{"compound": "monoclinic C6 N6 O3", "space_group": "P21", "system": "+0.75% biaxial strain in the (001) plane", "method": "r2SCAN+D3(BJ)", "volume [Å³/atom]": 12.9}
{"compound": "orthorhombic ordered ZrIn0.5Al0.25Ga0.25", "space_group": "Cmmm", "system": "+2% biaxial strain in the (001) plane, other dimensions held", "method": "optB88-vdW", "density of states within about 0.4 eV of the Fermi energy [states/eV per atom]": 0.714}
{"compound": "W2VSe4Te2", "space_group": "P3m1", "system": "-3% biaxial strain in the (0001) plane", "method": "HSE06+D3(BJ)", "density of states within about 0.2 eV of the Fermi energy [states/eV per atom]": 0.145, "spin polarization near the Fermi level [%]": -30.19, "largest local magnetic moment (spin contribution) [Bohr magnetons]": 1.454}
{"compound": "Pt5Al", "space_group": "Cmmm", "method": "r2SCAN+SOC", "remark": "doubtful: the average over energy may be far from the value at the Fermi level itself, and can even change the other way", "density of states within about 0.2 eV of the Fermi energy [states/eV per atom]": 0.765}
{"compound": "wadsleyite-type zinc silicate", "system": "-2.4% biaxial strain in the (100) plane", "observed": "unstrained Zn2SiO4 (Imma): volume 9.90 Å³/atom (diffraction)", "method": "DFT-r2SCAN", "volume [Å³/atom]": 9.7}
{"compound": "CoAg4Cu3", "space_group": "P3m1", "system": "+1.5% biaxial strain in the (10-10) plane", "method": "DFT (LDA)", "magnetic moment per atom [μB/atom]": 0.21}
{"compound": "α-nitrogen", "space_group": "Pa-3", "system": "at 0.5 GPa", "observed": "N2 (Pa-3): optical gap 8.5 eV (film, 6 K, VUV absorption)", "method": "HSE12", "remark": "doubtful: the result may owe much to the strain of another method's geometry", "theoretical smallest direct gap [eV]": 10.12}
{"compound": "monoclinic Co2 Cu2 Ni3", "space_group": "C2/m", "method": "PBEsol+SOC", "density of states within about 0.2 eV of the Fermi energy [states/eV per atom]": 1.045, "largest local magnetic moment (spin contribution) [Bohr magnetons]": 1.624, "largest magnitude of the atomic orbital moment μ_L [Bohr magnetons]": 0.073}
{"compound": "Sr2FeZnO6", "space_group": "Fm-3m", "system": "at 6 GPa", "method": "DFT-HSE06", "magnetic moment per atom [μB/atom]": 0.40}
{"compound": "trigonal F6 Mn2 Sn1", "space_group": "P-31m", "method": "DFT-PBEsol", "largest local magnetic moment (spin contribution) [Bohr magnetons]": 4.540}
{"compound": "monoclinic Al1 Bi2 Cl1 S4", "space_group": "C2/m", "method": "LAK", "remark": "doubtful", "electron band mass [m0]": 0.46}
{"compound": "La4CuO7", "space_group": "C2/m", "system": "-1.6% uniaxial strain along [100]", "method": "DFT-r2SCAN", "density of states within about 0.4 eV of the Fermi energy [states/eV per atom]": 0.062, "strain energy per atom [meV/atom]": 1.686, "σ_uniaxial (tensile > 0) [GPa]": -2.187}
{"compound": "tetragonal Al5 Ni4 Pt1", "space_group": "P4/m", "method": "DFT-PBEsol", "density of states within about 0.2 eV of the Fermi energy [states/eV per atom]": 0.389}
{"compound": "tetragonal Au3 Cu1 In4 La2", "space_group": "P-4m2", "method": "DFT-r2SCAN", "heat of formation [eV/atom]": -0.61}
{"compound": "monoclinic Cs2 Hg1 Se2", "space_group": "C2/m", "system": "on the lattice of Cs2HgPo2", "observed": "Cs2 Hg1 Se2 (Pbam): optical gap 3.0 eV (at an unstated temperature, by diffuse reflectance, on a powder)", "method": "MN12-SX", "remark": "doubtful: a control may not isolate what it is meant to, or may not be quite as described", "theoretical bandgap [eV]": 2.11}
{"compound": "monoclinic C2 Co1 Pd5", "space_group": "C2", "method": "MACE-MPA-0 (machine-learned potential)", "lowest zone-centre optic mode frequency (negative when imaginary) [cm^-1]": 55.31}